crystal  symmetry  case  functional  remark  result  lab value
barium aluminum selenide BaAl2Se4  Cccm  -  r2SCAN+D3(BJ)  -  formation energy -1.5 eV atom⁻¹  -
cesium bromide CsBr2  I4/mmm  (110)-oriented surface, 13.8 Å thick  HISS+SOC  -  calculated lowest direct band-gap energy E_dir 3.522 eV  -
C2N4SrZn  P2_1/m  neutral C_Zn defect, 32-atom supercell  PBEsol  -  calculated largest energy gap near the Fermi level 1.850 eV; calculated energy gap between occupied and unoccupied states 1.850 eV  -
barium zirconium nitride BaZrN2  P4/nmm  (100)-oriented surface, 8.3 Å thick  LDA  -  calculated energy gap 1.6 eV  bulk BaZrN2 (P4/nmm): band gap = 1.97 eV (polycrystal, optical absorption edge)
Sc5In2AlN8  P2/m  neutral H interstitial, 32-atom cell, from the pure elements  HSE06  doubtful: it includes the strain energy of another functional's geometry  E_form 1.7 eV  -
HfPd9Bi2 intermetallic  P4/mmm  neutral Bi_i defect, 24-atom supercell  HSE06  -  DOS near EF (about ±0.4 eV) 0.264 states/eV per atom  -
AgCuHPS4  P1  -  r2SCAN  -  average volume per atom 18 Å3/atom  -
zirconium cobalt nickel silicide Zr4CoNi3Si4  Pm  -  MS-PBEl  doubtful: it includes the strain energy of another functional's geometry  formation energy -0.9 eV atom⁻¹  -